Q: What does MACE-MPA-0 (machine-learned potential) give for MoRh2Pt (Pmm2) (+1.5% uniaxial strain along [010])?
A: The strain energy per atom is 3.459 meV atom⁻¹ and the uniaxial stress σ (positive in tension) is 5.002 GPa.

Task: estimate the PET-MAD-S 1.6 (machine-learned potential) result for trigonal TiTa2Ge3C6 (P3m1, trigonal) (remark: without LO-TO splitting).
Answer: top zone-centre optical mode 757 cm-1

Task: estimate the DFT (LDA) result for KNi2Se2 (I4/mmm) (on the lattice of KNi2S2).
Answer: DOS within ~0.2 eV of E_F 1.011 states/eV per atom

Task: estimate the DFT-r2SCAN result for monoclinic AlV2O6 (C2/m, monoclinic).
Answer: calculated bandgap energy 0.00 eV

Task: estimate the DFT-r2SCAN result for ilmenite-type MnGeO3 (R-3) (-1.5% biaxial strain in the (0001) plane).
Answer: volume per atom 10.3 A^3/atom
In the lab, unstrained MnGeO3 (Pbca) shows a volume of 12.07 Å³/atom (diffraction).

Q: What does DFT-HSE06 give for La2Pd2ZnCd (P-3m1)?
A: The calculated bandgap energy is 0.00 eV.

Task: estimate the HSE03 result for tetragonal PdRu3Ti8 (P4/mmm, tetragonal).
Answer: calculated bandgap energy 0.00 eV

Task: estimate the BEEF-vdW result for hexagonal Ni3GeTe2 (P6_3/mmc, hexagonal).
Answer: ΔE_f -0.24 eV/atom

Q: What does optB86b-vdW give for tetragonal PdMnN2 (I-42d, tetragonal)?
A: The DOS within ~0.2 eV of E_F is 0.796 states/eV per atom.

Task: estimate the PET-OMat-S+D3(BJ) (machine-learned potential) result for TiSi2-type Al2Ru (+1.2% strain applied along the [010] axis).
Answer: strain energy per atom 1.651 meV atom⁻¹ and uniaxial stress σ (positive in tension) 3.218 GPa

Task: estimate the rSCAN result for hexagonal GaPtTi (P6_3/mmc, hexagonal).
Answer: volume per atom 15.2 A^3/atom

Task: estimate the DFT-HSE06 result for trigonal Al6IrNiPt2 (P3m1, trigonal).
Answer: DOS within ~0.2 eV of E_F 0.236 states/eV per atom